DFT results

Q: What does DFT-r2SCAN give for RbNa2BN2 (I4/mmm) (remark: without LO-TO splitting)?
A: The maximum zone-center phonon frequency (no LO-TO splitting) is 1676 cm^-1.

Task: estimate the r2SCAN+rVV10 result for PbMgSe2 (Pmmn) (remark: without LO-TO splitting).
Answer: maximum zone-center phonon frequency (no LO-TO splitting) 231 cm^-1

Task: estimate the r2SCAN+rVV10 result for GaAlAs2 (P3m1) (remark: without LO-TO splitting).
Answer: maximum zone-center phonon frequency (no LO-TO splitting) 389 cm^-1

Q: What does DFT-r2SCAN give for NaSbS2 (R-3m) (remark: without LO-TO splitting)?
A: The maximum zone-center phonon frequency (no LO-TO splitting) is 258 cm^-1.

Task: estimate the DFT-r2SCAN result for tetragonal HfF4 (remark: without LO-TO splitting).
Answer: maximum zone-center phonon frequency (no LO-TO splitting) 643 cm^-1

Task: estimate the DFT-r2SCAN result for NaCaN (P4/nmm) (remark: without LO-TO splitting).
Answer: maximum zone-center phonon frequency (no LO-TO splitting) 431 cm^-1

Q: What does DFT-r2SCAN give for Sr4I5F3 (P-62m) (remark: without LO-TO splitting)?
A: The maximum zone-center phonon frequency (no LO-TO splitting) is 269 cm^-1.

Q: What does DFT-HSE06 give for Na6(CN2)2ClF (P-3m1) (remark: without LO-TO splitting)?
A: The maximum zone-center phonon frequency (no LO-TO splitting) is 2073 cm^-1.

Q: What does DFT-r2SCAN give for BiPa2SbO8 (I-4m2) (remark: without LO-TO splitting)?
A: The maximum zone-center phonon frequency (no LO-TO splitting) is 638 cm^-1.

In the lab, AgI (P63mc) shows a highest zone-centre phonon of 112 cm⁻¹ (nanostructure, Raman scattering).
Q: What does DFT-r2SCAN give for beta-AgI (remark: without LO-TO splitting)?
A: The maximum zone-center phonon frequency (no LO-TO splitting) is 116 cm^-1.

Q: What does r2SCAN+rVV10 give for LuBi2S4Cl (C2/m) (remark: without LO-TO splitting)?
A: The maximum zone-center phonon frequency (no LO-TO splitting) is 316 cm^-1.

Task: estimate the DFT-HSE06 result for matlockite PbClF (remark: without LO-TO splitting).
Answer: maximum zone-center phonon frequency (no LO-TO splitting) 288 cm^-1

Task: estimate the r2SCAN+rVV10 result for Sr3CaBr8 (Pm-3m) (remark: without LO-TO splitting).
Answer: maximum zone-center phonon frequency (no LO-TO splitting) 157 cm^-1

Q: What does DFT-r2SCAN give for orthorhombic Ca3AsN (remark: without LO-TO splitting)?
A: The maximum zone-center phonon frequency (no LO-TO splitting) is 502 cm^-1.

Q: What does DFT-r2SCAN give for MgCdF4 (Cmc21) (remark: without LO-TO splitting)?
A: The maximum zone-center phonon frequency (no LO-TO splitting) is 612 cm^-1.

As measured, Sr2TiO4 (I4/mmm) has a highest zone-centre phonon of 578 cm⁻¹ (powder, Raman).
Q: What does DFT-r2SCAN give for Ruddlesden-Popper Sr2TiO4 (I4/mmm) (remark: without LO-TO splitting)?
A: The maximum zone-center phonon frequency (no LO-TO splitting) is 564 cm^-1.